GW (G0W0 from PBE) run on VCoSi (space group F-43m), +3% biaxial strain in the (001) plane finished: calculated smallest direct gap = 1.490 eV
MACE-MPA-0 (machine-learned potential) run on L10 PtCo (space group No. 123) finished: average volume per atom = 13.5 A^3/atom [measured: volume 13.34 Å³/atom (diffraction)]
HSE06@PBE run on In5GaSe6, sheet finished: calculated smallest direct gap = 2.265 eV
DFT-PBE run on purple plague (AuAl2) (space group No. 225) finished: density of states N(E) averaged over approximately EF ± 0.2 eV = 0.301 states/eV per atom, mean Fermi speed = 10.95 10⁵ m/s, Voigt–Reuss–Hill shear modulus = 40.29 GPa, VRH-averaged elastic modulus E = 107.4 GPa, C11 = 144.7 GPa, C12 = 88.78 GPa
PET-OMat-S+D3(BJ) (machine-learned potential) run on ordered CdSe0.75Te0.25 (space group No. 156), -3% uniaxial strain along [0001] finished: strain energy per atom = 4.318 meV per atom, uniaxial tensile stress (negative in compression) = -1.499 GPa
PBE0@PBE run on ZnCd2S2Se (space group No. 119), -0.5% biaxial strain in the (001) plane finished: calculated smallest direct gap = 2.713 eV
HSE06@PBE run on t-selenium, +3% uniaxial strain along [11-20], other dimensions held finished: calculated energy gap = 1.08 eV [measured: unstrained Se (P3121): band gap 1.8 eV (298 K)]
PBEsol0 run on ordered PbSe0.5Te0.5 (space group No. 166), +0.5% biaxial strain in the (0001) plane finished: calculated smallest direct gap = 1.540 eV [measured: unstrained PbSe0.5Te0.5 (alloy, Fm-3m): band gap 0.3 eV (300 K, optical gap)]